First-principles data

[r2SCAN] tetragonal Cs2PbSnBr2Cl4 (No. 139): cell volume per atom = 37.2 A^3/atom
[PBEsol] InAlGa2O6 (Cm), neutral O vacancy (site 2 of 6), 30-atom cell: maximum atomic displacement in the host lattice = 0.443 Å
[PBE] trigonal WVS2Se2 (No. 156), neutral oxygen interstitial defect, 24-atom cell, from the pure elements (remark: doubtful: it includes the strain energy of another functional's geometry): E_form = 0.09 eV
[MACE-MPA-0 (machine-learned potential)] orthorhombic cobalt monoboride (No. 62): cell volume per atom = 7.8 A^3/atom; vs experimental value: volume = 7.86 Å³/atom (diffraction)